Measurements on unstrained LaSO (Cmce) find a band gap of 2.56 eV (powder, diffuse reflectance).
Task: estimate the GW (G₀W₀@r2SCAN) result for LaSO (Cmce, orthorhombic) (strained +1.2% in shear between [100] and [001]).
Answer: calculated bandgap 3.07 eV

Task: estimate the LDA result for Ni3Pt5Si4 (I-42m, tetragonal) (I-42m ordering, 42% unlike pairs) (remark: doubtful: it includes the strain energy of another functional's geometry).
Answer: energy relative to the I-42m ordering with 75% unlike pairs 18.36 meV atom⁻¹

Q: What does TASK give for Ge2Pb3ZnO6 (P4mm, tetragonal)?
A: The effective mass of electrons is 0.51 m_0.

Q: What does PBEsol give for CaFeIrGe2 (I-4m2)?
A: The atomic volume is 16.9 Å³/atom.

Task: estimate the LDA result for Al4N2AsSb (P3m1, trigonal) (at 15 gigapascals).
Answer: density of states within about 0.2 eV of the Fermi energy 0.246 states/eV per atom

As measured, unstrained Cu2HgGeS4 (high-temperature orthorhombic, Pmn21) has a band gap of 1.6 eV.
Task: estimate the HSE06 result for stannite Cu2HgGeS4 (I-42m) (+1% biaxial strain in the (100) plane).
Answer: calculated bandgap 1.17 eV

Task: estimate the r2SCAN result for TiRh4Al5 (P4/mmm, tetragonal) (ε_biax = -0.75% in the (001) plane).
Answer: a 2.933 Å, lattice constant c 15.95 Å, crystallographic density D_x 7.193 g/cm^3, nearest-neighbor distance averaged over all atoms 2.588 Å, shortest Al–neighbor distance in the first coordination shell 2.554 Å and longest Al bond length in the first coordination shell 3.020 Å

Q: What does SevenNet-0 (machine-learned potential) give for monoclinic Cu2GeS3 (Cc) (-1% biaxial strain in the (100) plane)?
A: The atomic volume is 18.6 Å³/atom.

Task: estimate the PET-OMat-S (machine-learned potential) result for Hg6S5Se (C222).
Answer: formation energy -0.13 eV/atom

Q: What does MACE-MPA-0 (machine-learned potential) give for AgCdGaTe2Se (Cc) (+3% biaxial strain in the (100) plane)?
A: The strain energy per atom is 12.06 meV atom⁻¹ and the half-trace of the in-plane stress tensor (compression negative) is 2.000 GPa.

Task: estimate the optB88-vdW result for NiCu2Al3 (P4/mmm, tetragonal) (constrained to the AuCu2Al3 lattice).
Answer: density of states within about 0.2 eV of the Fermi energy 0.310 states/eV per atom

Q: What does SevenNet-0 (machine-learned potential) give for ZrCo6P4 (P-6m2)?
A: The atomic volume is 11.5 Å³/atom.